First-principles data

AlB2-type zirconium diboride
functional: r²SCAN
a-axis length: 3.168 angstrom
unit-cell edge length c: 3.551 angstrom
mass density: 6.071 g/cm^3
mean nearest-neighbour (NN) spacing: 2.069 angstrom
observed: a = 3.169, c = 3.531 Å (C32 (AlB2 type)), density = 6.09 g/cm³ (hexagonal, from X-rays)

HfNbN2 (space group P-6m2)
functional: GGA-PBEsol
heat of formation: -1.41 eV per atom

Co2RhTa (space group #123)
functional: RPBE
volume per atom: 13.3 Å³ per atom

RuHfN (space group #156)
functional: r²SCAN
directionally averaged resistivity–mean free path product: 10.07 10⁻¹⁶ Ω m²
basal-plane resistivity scaling figure of merit (ρ0λ): 13.92 10⁻¹⁶ Ω m²
bulk resistivity × MFP, c direction: 6.487 10⁻¹⁶ Ω m²
Poisson's ratio (Hill): 0.372
longitudinal sound speed in the polycrystalline material: 4.947 km s⁻¹
polycrystalline transverse sound velocity: 2.235 km s⁻¹

ruthenium aluminide (RuAl) (space group #221), on the lattice of CoAl
functional: GGA-PBEsol
density of states within about 0.2 eV of the Fermi energy: 0.617 states/eV per atom
mean carrier speed at the Fermi energy: 6.851 10⁵ m/s

NiHfGe (space group #216), -2.4% biaxial strain in the (001) plane
functional: PET-OMat-S (machine-learned potential)
κl,avg (300 K): 18.74 W/mK
phonon thermal conductivity κph in the plane normal to c at room temperature: 19.67 W/mK
κph ∥ c at room temperature: 16.88 W/mK
lattice thermal conductivity (κxx + κyy + κzz)/3 at room temperature with one isotope per element: 19.54 W/mK

hcp Sc (space group P63/mmc)
functional: r²SCAN
density of states within about 0.2 eV of the Fermi energy: 1.921 states/eV per atom
mean carrier speed at the Fermi energy: 2.358 10⁵ m/s
direction-averaged Drude plasma frequency: 3.792 eV
ωp (basal plane): 3.080 eV
Drude plasma frequency for light polarized along c: 4.916 eV
directionally averaged resistivity–mean free path product: 9.100 10⁻¹⁶ Ω m²

cubic ReO3 (space group Pm-3m)
functional: r²SCAN
remark: doubtful
intrinsic resistivity at 300 K: 5.7 uOhm cm
observed: resistivity = 6.95 μΩ cm (300 K)